How well do first-principles methods describe monoclinic InSe (C2/m)?

Bulk modulus
- calculated, PBE+D3(BJ): 33.37 GPa
- calculated, r2SCAN+rVV10: 31 GPa
- calculated, PET-OMat-S+D3(BJ) (machine-learned potential): 26.38 GPa
- calculated, rev-vdW-DF2: 25.47 GPa
- calculated, r2SCAN+D3(BJ): 28.8 GPa
- calculated, PET-OMAD-S+D3(BJ) (machine-learned potential): 48.52 GPa
- calculated, optB88-vdW: 26.49 GPa
- calculated, PET-MAD-S 1.6+D3(BJ) (machine-learned potential): 29.13 GPa
- calculated, LDA: 33.99 GPa
- calculated, rVV10: 28.51 GPa
- expt.: 44 GPa (equation-of-state fit)